Calculations on Li3PSe4 in No. 215 with HSEsol yield a V/N of 30 Å^3/atom.
Calculations on S12Sn2Ti5 in No. 12 with r2SCAN+rVV10 yield a V/N of 21 Å^3/atom.
With DFT-PBE, we obtain for Li2MgSb in Fm-3m a V/N of 20 Å^3/atom.
Calculations on Sc2TiB5C in Amm2 with r2SCAN+rVV10 yield a V/N of 9 Å^3/atom.
Calculations on Cu3S6Se2 in No. 148 with r2SCAN+rVV10 yield a V/N of 18 Å^3/atom.
Calculations on B2Ca5Pt9 in No. 166 with DFT-PBE yield a V/N of 18 Å^3/atom.
With DFT (r2SCAN), we obtain for La4PdO7 in C2/m a V/N of 15 Å^3/atom. Experiment gives it a volume of 15.51 Å³/atom (diffraction).
With DFT (r2SCAN), we obtain for Fe5Ge3Ru4 in No. 139 a V/N of 13 Å^3/atom.
Calculations on KAsO3 in R-3 with DFT (r2SCAN) yield a V/N of 19 Å^3/atom. Experiment gives KAsO3 (P21/c) a volume of 17.39 Å³/atom (300 K, diffraction).
Calculations on AlCe in No. 221 with DFT (r2SCAN) yield a V/N of 26 Å^3/atom.
With DFT-PBE, we obtain for InS in No. 15 a V/N of 28 Å^3/atom. As measured, InS (Pnnm) has a volume of 23.29 Å³/atom (diffraction).
Calculations on Br5LaSn in No. 38 with optB86b-vdW yield a V/N of 33 Å^3/atom.
Calculations on Ge3NiY in No. 65 with DFT (r2SCAN) yield a V/N of 18 Å^3/atom.
With r2SCAN+D4, we obtain for (SeCl3)(SeO3Cl) in P3 a V/N of 27 Å^3/atom.
With DFT (r2SCAN), we obtain for CsHgPrSe3 in No. 63 a V/N of 34 Å^3/atom. In experiments on it, the volume is 31.99 Å³/atom (153 K, diffraction).
Calculations on Br3NRe in No. 2 with r2SCAN+rVV10 yield a V/N of 27 Å^3/atom.
With DFT-PBE, we obtain for elpasolite AlF6K2Li in No. 225 a V/N of 13 Å^3/atom. As measured, it has a volume of 12.06 Å³/atom (diffraction).
With DFT (r2SCAN), we obtain for Si7P3H13 in P1 a V/N of 20 Å^3/atom.
With DFT (r2SCAN), we obtain for Hf2ReB6 in P6/mmm a V/N of 9 Å^3/atom.
Calculations on MnSiTa in No. 62 with DFT-PBE yield a V/N of 14 Å^3/atom.
With DFT (r2SCAN), we obtain for B2BiLuO6 in No. 12 a V/N of 12 Å^3/atom.
With DFT (r2SCAN), we obtain for AgAuLa in No. 62 a V/N of 24 Å^3/atom.
Calculations on LiSrGdTe3 in Cmcm with DFT-PBE yield a V/N of 32 Å^3/atom.
Calculations on BeNi in No. 221 with DFT-PBEsol yield a V/N of 9 Å^3/atom.